Measurements on RbZn4As3 (P4/mmm) find a band gap of 0.58 eV (polycrystal, Arrhenius fit of intrinsic resistivity above 595 K). hybrid DFT (HSE06) gives RbZn4As3 [P4/mmm, No. 123] a calculated band-gap energy of 0.69 eV.